SnTiBa2O6 (Fm-3m), -0.75% biaxial strain in the (001) plane | GGA-PBEsol | cell volume per atom: 13.1 Å^3/atom
Zn3CdS4 (P-4m2) | GGA-PBEsol | calculated min. direct gap: 1.655 eV; vs experimental value: Cd0.25Zn0.75S (alloy, P63mc): band gap 3.2 eV (film, optical absorption)